[GW (G0W0 from PBE)] W3MoS5Se3 (Pm): computed band gap = 1.32 eV
[PBEsol] AsNbO4 (Cmmm) (remark: doubtful): mean electronic relative permittivity = 15.71
[revPBE+D3] SnSb2Te4, 2D slab, +0.75% biaxial strain in its plane: electron affinity = 4.05 eV
[r2SCAN] Hf4Ti3N7 (C2/m), -2% uniaxial strain along [010]: lattice constant a = 13.70 Å, lattice constant b = 3.054 Å, lattice constant c = 7.701 Å, density = 10.62 g/cm³, mean distance to the nearest neighbour = 2.162 Å, shortest distance from Ti to its first shell of neighbours = 2.147 Å
[PBE] LaBiAl2O6 (I-42m): mean electron effective mass = 0.31 electron masses
[PBE+D3(BJ)] WMoSe4 (P-6m2), -0.75% uniaxial strain along [0001] (remark: without LO-TO splitting): highest zone-center phonon frequency = 349 cm⁻¹
[r2SCAN] LiBiV4O12 (P-1), at 2.5 GPa: volume = 11.5 Å³ per atom
[HSE06] ordered Hg0.5Zn0.5Se (P6_3mc): computed band gap = 0.81 eV
[WC] MnFe2PtNi8 (Pmmm): computed band gap = 0.00 eV
[LDA] AgGaSeS (I2_12_12_1), -1% biaxial strain in the (001) plane: volume = 21.9 Å³ per atom
[HSE06@PBE] FeSi-type OsSi (P213): computed band gap = 0.97 eV [observed: band gap 0.34 eV (cubic)]
[r2SCAN] CaMnZnF6 (P-31c): net magnetic moment = 0.56 μB per atom
[HSE06@PBE] SiO2 (C2/c): computed band gap = 7.41 eV [observed: SiO2 (phase not stated): band gap 9.0 eV (300 K)]
[PBEsol] rock salt TlCl (Fm-3m): volume = 31.7 Å³ per atom [observed: TlCl (Pm-3m): volume 29.68 Å³/atom (diffraction)]
[r2SCAN] CaSrTi2O6 (Amm2), -3% biaxial strain in the (001) plane: computed band gap = 2.62 eV
[PBE] CsRbHfF6 (P3m1), +1% uniaxial strain along [11-20]: lattice constant a = 6.385 Å, lattice constant c = 5.058 Å, density = 4.718 g/cm³, mean distance to the nearest neighbour = 2.252 Å, shortest distance from F to its first shell of neighbours = 2.016 Å, longest distance from F to its first shell of neighbours = 2.023 Å
[PBE] SrCu2Ga (R-3m): formation energy = -0.25 eV per atom
[LDA] BaSrZr2O6 (Pmm2), +1.2% uniaxial strain along [001]: longest distance from Zr to its first shell of neighbours = 2.167 Å, mean transverse strain = -0.280 %
[PET-OMat-S (machine-learned potential)] HfTiNb2N4 (P2/m): bulk modulus = 278 GPa
[PBE] 4H-ZnS, started as P63mc (remark: doubtful: it includes the strain energy of another functional's geometry): formation energy = -0.79 eV per atom [observed: ZnS (phase not stated): formation enthalpy -202.9 kJ/mol (298 K)]
[PBE] HfSSe, 2D slab, +1.6% uniaxial strain along a shortest lattice vector, other dimensions held: ionization potential = 5.80 eV
[PBEsol] SiGe (Cm), -3% uniaxial strain along [100]: volume = 22.7 Å³ per atom
[LDA] IrLi3N (Pm-3m): net magnetic moment = 0.18 μB per atom
[SCAN] PbBi (P4/mmm): computed band gap = 0.00 eV